MgP4O11 (P21/c): theory against experiment

Volume. Calculations give 13.03 Å³/atom with DFT (r2SCAN). Experiment gives 12.92 Å³/atom (diffraction).